a fit to the RPA's screening (on r²SCAN's bands) gives Tl2CN2 (space group #2) an inverse range of the screening of 1.19 Å⁻¹.

HSE gives v_S^0 in AgHg2AlS4 (space group #31) a change of the net moment by a vacancy of 0.00 μB.

HSE06, as a correction to r²SCAN+rVV10 gives the (110) face of MgTe (space group #216) (atoms: as cut, against: water) an ionisation energy by HSE06 of 5.48 eV and an electron affinity by HSE06 of 1.99 eV.

r²SCAN gives Nb8Re (space group I4/mmm) a shear modulus of 30 GPa and a Young's modulus of 86 GPa.

r²SCAN gives the (112) face of Ta2B (space group #140) a work function of 3.37 eV.

r²SCAN+rVV10 predicts that the (10-11) face of Sc5Te3 (space group #193) has a surface energy of 0.96 J/m2.

r²SCAN gives MnIr3 (space group #194) a net moment of 0.00 μB/atom.

r²SCAN gives CaGa10O16 (space group #160) a net moment of 0.00 μB/atom.

r²SCAN predicts that the (0001) face of GdMgGa (space group #189) has a surface energy of 1.29 J/m2.

r²SCAN gives ordered YTe0.25Se0.75 (space group #194) an elongation of the equilibrium shape of 1.04, a flatness of the equilibrium shape of 1, a mean surface energy of the equilibrium shape of 0.76 J/m², a formation energy of a 5 nm particle of -1.755 eV per atom, a sphericity of the equilibrium shape of 0.94 and a share of the equilibrium shape on {0001} of 3.7 %.

r²SCAN+rVV10 predicts that TiS2 (space group #160) has a volume of 19.4 Å³/atom. Measurements on TiS2 (C2/m) find a volume of 39.12 Å³/atom (diffraction).

r²SCAN gives the (100) surface of A15 Nb3Al (space group Pm-3n) (remark: on the Nb2Al side of (100), O next to Nb, H to Al and Nb) an energy of H2O's fragments side by side in r2SCAN of -2.45 eV.